Simulation summary

δ′-niobium(III) nitride, +1.5% uniaxial deformation along [11-20] by optB88-vdW => volume 11 A^3/atom [expt.: unstrained NbN (P63/mmc): volume 10.55 Å³/atom (diffraction)]